Simulation summary

Pt3Cu2(10-10) slab (P-3m1, #164), 4.7 Å film
functional: PBEsol
electronic DOS in a window of about ±0.2 eV centered on the Fermi energy: 1.052 states/eV per atom

silicon diselenide (SiSe2) (P-4m2, #115), sheet, 3 layers
functional: rSCAN
ionization potential (IP): 5.11 eV

NaNiSO4F (C2/c, #15)
functional: r2SCAN+rVV10
remark: not the ground state
largest local magnetic moment (spin contribution): 1.731 μB

Mg2YCu2Ge2 (R-3m, #166), Si(Ge) center, 1 in 14
functional: HSE06
remark: doubtful: it includes the strain energy of another functional's geometry
ΔE_sub: 0.08 eV

Zn2PN3 (Cmc21, #36), Pb(Zn) center, 1 in 12
functional: r2SCAN
ΔE_sub: 3.82 eV

beta-silver aluminate
functional: PBEsol
ΔEf: -1.88 eV per atom

RbNbO3 (R3m)
functional: SevenNet-0+D3(BJ) (machine-learned potential)
V/N: 13.9 Å^3/atom
experimental value: RbNbO3 (P-1): volume 17.27 Å³/atom (diffraction)

Zr2Mo2C3 (R3m, #160)
functional: r2SCAN
V/N: 12.9 Å^3/atom